Computed values

When a (131)-oriented NiYGe<sub>2</sub> surface (Cmcm, no. 63) is calculated with PET-MAD, on structures that it relaxed and DFT didn't (remark: on (131), next to Ni), the MLIP activation barrier E<sub>a</sub> for dissociation of adsorbed H<sub>2</sub> at MLIP-optimized geometries is 0.30 eV and the transition-state energy for H<sub>2</sub> dissociation (MLIP energies and geometries) is -0.26 eV.
When aluminium selenide (Cc, no. 9) is calculated with r²SCAN, the theoretical energy gap is 2.6 eV. When Al2Se3 (Cc) is measured, the band gap is 3.1 eV.
We ran r²SCAN on SnFe<sub>2</sub> (R-3m, no. 166) and found that its ρ<sub>calc</sub> is 8.22 g/cm³, its formation energy with respect to competing phases is 71 meV per atom, its cohesive energy of the solid is 4.13 eV/atom and its density of states at the Fermi energy is 0.36 per eV per atom.
We ran r2SCAN+rVV10 on Sr<sub>4</sub>As<sub>2</sub>Te (I-42d, no. 122) and found that its magnetic moment per atom is 0.0 μB per atom.
When ordered Ta<sub>0.75</sub>Nb<sub>0.25</sub>N (P-6m2, no. 187) is calculated with r²SCAN, the enthalpy of formation is -1.3 eV/atom.
We ran r2SCAN with independent particles and G0W0's gap on beta-zinc tetraborate (gap: G0W0, wavelength: 193, thickness: 500) and found that its variation of the optical absorption onset with polarisation is 0.32 eV, its absorption coefficient at 193 nm is 0.00 per μm, its photovoltaic efficiency limit for an absorber thickness of 500 nm is 0.0 %, its ε<sub>∞</sub> (IPA) is 2.82 and its V-number is 124.5.
When Ti<sub>5</sub>LiSb<sub>3</sub> (P6<sub>3</sub>/mcm, no. 193) is calculated with r²SCAN, the volume per atom is 18 Å3/atom.
We ran r²SCAN on ordered Hf<sub>0.5</sub>Ti<sub>0.5</sub>Ru (P4/mmm, no. 123) and found that its bulk elastic modulus is 216 GPa.
We ran r2SCAN+rVV10 on lead monoxide (P4<sub>2</sub>/mcm, no. 132) and found that its ρ<sub>calc</sub> is 9.80 g/cm³, its formation energy with respect to competing phases is 116 meV per atom and its cohesive energy of the solid is 4.13 eV/atom. Experiment gives PbO (phase not stated) a cohesive energy of 662 kJ/mol (heats of formation). Experiment gives PbO (red, P4/nmm) a density of 9350 kg/m³ (298 K).
We ran r²SCAN on Ca2AgCd3As4 (P-6m2) and found that its enthalpy of formation is -0.6 eV/atom.
When the (10-10) surface of SmMgCu (P-62m) is calculated with r²SCAN, the E<sub>vac</sub> − E<sub>F</sub> is 3.0 eV.
We ran r²SCAN on PdErAs (F-43m, no. 216) (remark: 4f moments left out) and found that its magnetic moment per atom is 0.0 μB per atom.
When RhNaSeS (R3m, no. 160) is calculated with r2SCAN+rVV10, the volume per atom is 19 Å3/atom.
When a (001)-oriented Bi<sub>15</sub>GdTe<sub>16</sub>Se<sub>16</sub> surface (P1, no. 1) is calculated with r2SCAN+rVV10, the specific surface energy is 0.4 J m-2.
When Nb2SnC (P-3m1) is calculated with r²SCAN, the enthalpy of formation is -0.4 eV/atom.
We ran r²SCAN on VCr<sub>2</sub>FeMgLiO<sub>8</sub> (P-1, no. 2) and found that its ρ<sub>calc</sub> is 4.33 g/cm³ and its cohesive energy of the solid is 5.41 eV/atom.
When VNb<sub>3</sub>O<sub>10</sub> (P-4, no. 81) is calculated with r²SCAN, the volume per atom is 14 Å3/atom.
When Ga<sub>2</sub>Rh<sub>3</sub>Mg (P-3m1, no. 164) is calculated with r²SCAN, the magnetic moment per atom is 0.0 μB per atom.
When Pt<sub>2</sub>TiLi (Fm-3m, no. 225) is calculated with r²SCAN, the magnetic moment per atom is 0.0 μB per atom.
When SnCrIn<sub>34</sub>Mg<sub>4</sub>N<sub>40</sub> (Pm, no. 6) is calculated with HSE06, the theoretical energy gap is 0.9 eV.
When RbCu2PaS4 (Cmcm) is calculated with r²SCAN, the enthalpy of formation is -1.3 eV/atom.
When the point defect B<sub>Si</sub> in ZnAgKSiO<sub>4</sub> (Pc, no. 7) is calculated with the study of a defect (r2SCAN, against HSE06's band edges, with one trapped carrier's self-interaction removed), the dopant formation energy ΔE<sub>f</sub> at E<sub>F</sub> = E<sub>VBM</sub> + E<sub>g</sub>/2 is 1.14 eV.
We ran r²SCAN on ZrCe<sub>2</sub>O<sub>6</sub> (Ccce, no. 68) and found that its magnetic moment per atom is 0.0 μB per atom.
When a (001)-oriented Ni<sub>15</sub>TiSi<sub>4</sub> surface (P4/mmm, no. 123) (treated as non-magnetic) is calculated with r²SCAN, the specific surface energy is 2.6 J m-2.